Benchmark for Cr2Se3 (R-3)

Lattice constant c. In the lab it is 17.28 Å (diffraction) and 17.38 Å (rhombohedral, NiAs-derived, hexagonal setting). Calculations give 16.55 Å with LDA and 16.93 Å with PBEsol.

Lattice constant a. Measurements give 6.25 Å (diffraction). Calculations give 6.136 Å with PBEsol and 6.045 Å with LDA.

Volume. Measurements give 19.49 Å³/atom (diffraction). Calculations give 20.85 Å³/atom with MACE-MPA-0 (machine-learned potential), 18.39 Å³/atom with PBEsol, 20.64 Å³/atom with PET-OMat-S (machine-learned potential), 20.48 Å³/atom with SevenNet-0 (machine-learned potential) and 17.46 Å³/atom with LDA.